{"compound": "MgLaAu2Zn2", "space_group": "P-3m1", "method": "PBEsol", "cell volume per atom [Å³ per atom]": 20}
{"compound": "tetragonal CuIrCaSi2", "space_group": "I-4m2", "method": "HSE06", "cell volume per atom [Å³ per atom]": 16}
{"compound": "tetragonal Cd2SiS4", "space_group": "I-42m", "method": "PET-OMat-S (machine-learned potential)", "cell volume per atom [Å³ per atom]": 26}
{"compound": "orthorhombic Zn2SrGeSi", "space_group": "Fmm2", "method": "HSE06", "cell volume per atom [Å³ per atom]": 20}
{"compound": "orthorhombic PdSbAs", "space_group": "Pmn2_1", "method": "HSE06", "cell volume per atom [Å³ per atom]": 21}
{"compound": "tetragonal RuPdCaGe2", "space_group": "I-4m2", "method": "HSE06", "cell volume per atom [Å³ per atom]": 18}
{"compound": "monoclinic SbS2", "space_group": "C2/m", "system": "+1% biaxial strain in the (001) plane", "method": "r²SCAN+rVV10+SOC", "cell volume per atom [Å³ per atom]": 24}
{"compound": "hexagonal SnNi", "space_group": "P6_3/mmc", "method": "BEEF-vdW", "cell volume per atom [Å³ per atom]": 18, "lab value": "volume = 18.18 Å³/atom (diffraction)"}
{"compound": "orthorhombic Al2Ga3InP6", "space_group": "Pmm2", "method": "GFN1-xTB (tight binding)", "cell volume per atom [Å³ per atom]": 23}
{"compound": "tetragonal SnMnIn2S4", "space_group": "I-42m", "method": "N12", "cell volume per atom [Å³ per atom]": 24}
{"compound": "tetragonal Cu5Ta", "space_group": "P4/mmm", "method": "r²SCAN+SOC", "cell volume per atom [Å³ per atom]": 13}
{"compound": "tetragonal AgAuZr2", "space_group": "I4/mmm", "method": "PBEsol", "cell volume per atom [Å³ per atom]": 19}